DFT results

formula & space group & system & measured & functional & remark & result \\
\hline
In8GaPb2 & C2/m & - & - & r2SCAN & - & bulk modulus K 40 GPa \\
TlBaLaSc$_2$Se$_2$S$_4$ & Cc & - & - & HSE06 & - & κ$_{lat}$ (a axis, 300 K, HSE06 BTE) 0.75 W/m-K; κ$_L$ along b at 300 K (BTE, HSE06) 0.47 W/m-K; c-axis lattice thermal conductivity at 300 K from the Boltzmann transport equation with HSE06 0.72 W/m-K; κ-weighted median phonon MFP (HSE06, BTE, 300 K) 8.4 nm; average lattice thermal conductivity without isotope scattering at 300 K from the Boltzmann transport equation using HSE06 0.66 W/m-K; 4ph share of the total scattering rate of heat-carrying phonons at 300 K (HSE06 phonon BTE) 16.2 % \\
AlTiCl$_6$ & P$\bar{3}$1m & - & - & r2SCAN+U+rVV10 & - & rigidity modulus 8 GPa; modulus of elasticity in tension 20 GPa \\
MgHgAuAlO$_4$ & P2/m & - & - & r2SCAN with independent particles and HSE06's gap, where absorption reaches 1 per μm & by direct transitions alone, 0.22 eV above the indirect gap & photon energy at which the absorption coefficient reaches 1 μm⁻¹ 1.94 eV \\
Cu$_2$MnIn & Fm$\bar{3}$m & - & - & r2SCAN & - & bulk modulus K 111 GPa \\
ScW$_2$B$_6$ & R$\bar{3}$m & - & - & r2SCAN & - & formation enthalpy -0.50 eV/atom \\
BiMnSnO5 & Pbam & - & - & r2SCAN+U & - & maximum local moment m$_{max}$ 3.35 μB; volume magnetization μ$_{0M}$ 0.00 T; FM stabilisation energy against the most favourable competing order -22 meV per magnetic atom \\
ordered Cd$_{0.5}$Zn$_{0.5}$MnO$_2$ & I$\bar{4}$ & - & - & r2SCAN+U & - & total magnetic moment per atom 0.00 Bohr magnetons per atom \\
TaVIr$_2$Ge$_2$ (110) surface & I$\bar{4}$2d & - & - & r2SCAN & - & E$_{vac}$ − E$_F$ 4.47 eV \\
FeCo$_3$Ni$_4$ & Amm2 & - & - & r2SCAN & - & formation enthalpy -0.06 eV/atom \\
Zr$_5$Te$_4$ & I4/m & - & - & r2SCAN & - & total magnetic moment per atom 0.00 Bohr magnetons per atom \\
RhSn$_3$ & Cmce & - & - & r2SCAN & - & r2SCAN resistivity of a square wire of width 8 nm at 300 K 42.1 μΩ cm \\
Al$_3$CrO$_6$ & R3 & - & - & r2SCAN+U & - & formation enthalpy -3.13 eV/atom \\
Sc$_2$PtAuSiSb & R3m & - & - & r2SCAN with the gap of HSE06, with independent particles & - & imaginary refractive index k of the film at 365 nm 2.76; n$_{film}$(365 nm) 3.21 \\
CsZnInTe$_3$ & C2/c & temperature: 300 & - & r2SCAN & - & lattice thermal conductivity along [001] at 300 K obtained by solving the BTE with r2SCAN force constants 0.20 W/m-K \\
ZnGaGeN$_3$ & C222$_1$ & - & ZnGaGeN3 (alloy, P63mc): band gap = 3.03 eV (diffuse reflectance) & HSE06 & - & calculated E$_g$ (direct) 2.89 eV; calculated energy gap including spin-orbit interaction 2.89 eV \\